Computed values

We ran PBE+D3(BJ) on CuAu-I-type Ga₂AsSb (biaxially strained by +1% in the (001) plane) (remark: without LO-TO splitting) and found that its maximum zone-center phonon frequency (no LO-TO splitting) is 247 cm⁻¹. We ran PBE0@PBE on AuYTl₂Cl₆ (No. 225) and found that its computed VBM–CBM gap is 4.2 eV. When cubic strontium stannate (No. 221) is calculated with PBE, the average volume per atom is 14 Å³/atom. Experiment gives SrSnO3 (Pnma) a volume of 13.13 Å³/atom (diffraction). When AgW₄ (No. 87) is calculated with PBE, the enthalpy of formation is 0.5 eV per atom. We ran PBE on fluorite-type vanadium dihydride and found that its average volume per atom is 6 Å³/atom. As measured, it has a volume of 6.49 Å³/atom (diffraction). When CdSe₅ (No. 31) is calculated with PBE+D3(BJ), the average volume per atom is 32 Å³/atom. We ran PBEsol on CdCo₃N (No. 221) (FM state) and found that its average volume per atom is 11 Å³/atom. Experiment gives CdCo3N (Pm-3m) a volume of 11.34 Å³/atom (diffraction). We ran PBE on Na₂K₂PBr (No. 99) and found that its average volume per atom is 32 Å³/atom. We ran PBE on MoW₂O₉ (No. 65) (at p = 2.5 GPa) and found that its cell parameter a is 7.421 angstrom, its cell length b is 12.82 angstrom, its unit-cell parameter c is 3.814 angstrom, its crystal density is 5.559 g/cm3, its nearest-neighbor distance averaged over all atoms is 1.907 angstrom and its shortest W–neighbor distance in the first coordination shell is 1.907 angstrom. When 312 MAX phase Ti₃C₂Ge (at p = 1.5 GPa) is calculated with PET-OMat-S (machine-learned potential), the average volume per atom is 12 Å³/atom. We ran LDA on In₂Pt₈Se (No. 123) and found that its average volume per atom is 16 Å³/atom. When Pb₃GeSn₂ (No. 44) is calculated with PBE, the DOS within ~0.2 eV of EF is 0.192 states/eV per atom. When AlIn₆P₅As₂ (No. 160) (biaxially strained by -1.5% in the (0001) plane) is calculated with LAK, the direction-averaged hole mass mh (harmonic mean) is 0.267 m₀. We ran PW91 on Mg₃Hg₂S₄Se (No. 160) (+2% (0001) biaxial strain, out-of-plane dimension fixed) and found that its average electron effective mass is 0.10 m₀. When SnAlMn₆C₂ (No. 123) is calculated with LDA, the average volume per atom is 11 Å³/atom. We ran PBE on BiAuLi₂ (No. 216) (at p = 7.5 GPa) and found that its average volume per atom is 18 Å³/atom. Experiment gives BiAuLi2 (F-43m) at ambient pressure a volume of 18.38 Å³/atom (diffraction). When sodium hexafluorophosphate (No. 148) is calculated with LDA, the B0 is 46 GPa. When SnGa₂Co₆Mn₃ (No. 164) (-2.4% strain applied along the [0001] axis) is calculated with PBEsol, the net magnetization is 1.1 μ_B/atom. When Al₆La (No. 221) is calculated with PET-MAD-S 1.6 (machine-learned potential) (remark: doubtful: the cell is unstable against strain in DFT), the elastic constant C11 is 87.41 GPa, the elastic constant C12 is 16.58 GPa and the elastic constant C44 is -28.68 GPa. We ran PET-OMat-S (machine-learned potential) on HfCoF₆ (No. 225) and found that its B0 is 81 GPa. When MgZn2O3 (P-3m1) is calculated with MACE-MPA-0 (machine-learned potential), the average volume per atom is 10 Å³/atom. When Tl2TeCl6 (Fm-3m) (+2% uniaxial strain along [001], other dimensions held) is calculated with LDA, the average electron effective mass is 0.43 m₀. We ran PBE+D3(BJ) on manganese dioxide (No. 141) (remark: not the ground state) and found that its largest single-site spin moment (m_max) is 2.760 Bohr magnetons and its energy difference ΔE with respect to the Pnma phase is 71.83 meV atom⁻¹. Experiment gives MnO2 (P42/mnm) an ordered moment of 2.34 μB (for Mn). We ran PBE on ScInAl2N4 (Pm) (+1.2% uniaxial strain along [010]) and found that its average electron effective mass is 0.25 m₀.